Simulation summary

Ca3PCl3 (Pm-3m) / PBE+D3 / calculated smallest direct gap: 1.792 eV
open-framework silicon (Si24) / SCC-DFTB (tight binding) / calculated smallest direct gap: 1.542 eV [lab value: smallest direct gap = 1.51 eV (single crystal, optical absorption)]
orthorhombic calcium carbonate (CaCO$_{3}$) (Pnma), uniaxial [001] strain of +2%, laterally clamped / PBE+D4 / calculated smallest direct gap: 4.668 eV
orthorhombic Pb$_{3}$ZrTi$_{2}$O$_{9}$ (Pmm2) / DFT (r2SCAN) / calculated smallest direct gap: 2.742 eV
In2AlAs3 (P3m1) / HSE03 / calculated smallest direct gap: 0.874 eV
trigonal AlBN$_{2}$ (P3m1), under 4 GPa / DFT-PBEsol / calculated smallest direct gap: 5.117 eV
Li2WO4 (Fd-3m), -2.4% biaxial strain in the (001) plane / GLLB-SC / calculated smallest direct gap: 7.030 eV
orthorhombic rubidium trisulfide (Rb$_{2}$S$_{3}$) (Cmc2$_{1}$), biaxially strained by -0.5% in the (100) plane / HSE06@PBE / calculated smallest direct gap: 2.370 eV
4H-silicon carbide, biaxially strained by -3% in the (0001) plane / DFT-PBEsol / calculated smallest direct gap: 3.075 eV [lab value: unstrained SiC (3C, F-43m): smallest direct gap = 6.0 eV (298 K)]
trigonal Te (P3121), -1% biaxial strain in the (0001) plane / hybrid DFT (HSE06) / calculated smallest direct gap: 0.524 eV [lab value: unstrained Te (P3121): band gap = 0.34 eV (300 K)]
orthorhombic Ga$_{2}$Al$_{3}$Sb$_{5}$ (Imm2), biaxially strained by -0.75% in the (100) plane / rSCAN / calculated smallest direct gap: 1.204 eV
trigonal InGaAlP$_{3}$ (P3m1), biaxially strained by -2% in the (0001) plane / GW (G0W0@PBE) / calculated smallest direct gap: 2.076 eV
tetragonal Ba$_{2}$ZrTiO$_{6}$ (P4/mmm) / optB88-vdW / calculated smallest direct gap: 2.333 eV
Sn3PO4F3 (R3) / HSE06@PBE / calculated smallest direct gap: 5.022 eV [lab value: optical gap = 4.31 eV (at room temperature, by diffuse reflectance, on a powder)]
trigonal AgCuBr$_{2}$ (P3m1) / PBE0+D3(BJ)-ATM / calculated smallest direct gap: 2.738 eV
trigonal Sr$_{3}$ZrSn$_{2}$O$_{9}$ (P$\bar{3}$m1) / PBE0 / calculated smallest direct gap: 5.497 eV
Zr3TiS8 (Pmm2) / r²SCAN0 / calculated smallest direct gap: 2.940 eV
tetragonal In$_{2}$PAs (P$\bar{4}$m2) / B3PW91 / calculated smallest direct gap: 0.824 eV
monoclinic Zr$_{3}$Si$_{3}$N$_{8}$ (C2) / GLLB-SC / calculated smallest direct gap: 3.345 eV
orthorhombic lanthanum scandate (Pnma) / AM05 / calculated smallest direct gap: 4.027 eV [lab value: band gap = 6.0 eV (onset of optical conductivity)]
cubic sodium hexachlorotitanate (Na$_{2}$TiCl$_{6}$) (Fm$\bar{3}$m) / hybrid DFT (HSE06) / calculated smallest direct gap: 3.361 eV
rhombohedral Sc$_{6}$InN$_{7}$ (R$\bar{3}$m), biaxially strained by +4.5% in the (0001) plane / DFT-PBEsol (remark: doubtful: the gap is so narrow that the bands may be crossed or inverted) / calculated smallest direct gap: 1.142 eV
ScGaZnO4 (R3m) / hybrid DFT (HSE06) / calculated smallest direct gap: 3.973 eV
trigonal Ga$_{2}$TeSe (P3m1), +1.6% (0001) biaxial strain, out-of-plane dimension fixed / HSE06@PBE / calculated smallest direct gap: 0.686 eV [lab value: GaTe0.5Se0.5 (alloy, monoclinic, C2/m): band gap = 1.8 eV (nanostructure, photoluminescence)]
LiCaP (P-62m), +2% biaxial strain in the (0001) plane, other dimensions held / HSE06@PBE / calculated smallest direct gap: 2.371 eV
cubic gallium nitride (GaN) (Fm$\bar{3}$m), cell parameters taken from AlN / DFT (LDA) / calculated smallest direct gap: 4.724 eV [lab value: unstrained GaN (P63mc): band gap = 3.36 eV (bulk)]
paraguanajuatite (bismuth selenide) / PBE0 / calculated smallest direct gap: 1.071 eV [lab value: band gap = 0.28 eV (tetradymite type)]
elpasolite Cs2LiYCl6 (Fm-3m) / LDA (VWN) / calculated smallest direct gap: 4.746 eV [lab value: band gap = 7.5 eV (estimate from optical spectroscopy)]
tetragonal CsLiPb$_{2}$Cl$_{6}$ (P4/mmm), under 1.5 GPa / HSE06@PBE / calculated smallest direct gap: 2.805 eV
MgZn3Cd2O6 (Cm) / PBEsol+D3(BJ) / calculated smallest direct gap: 0.495 eV
trigonal Mo$_{4}$SSe$_{7}$ (P3m1), biaxially strained by +1% in the (0001) plane / DFT (LDA) / calculated smallest direct gap: 0.902 eV
tetragonal HfTiZr$_{2}$O$_{8}$ (I$\bar{4}$2m), biaxially strained by -0.75% in the (110) plane / DFT-PBE / calculated smallest direct gap: 3.492 eV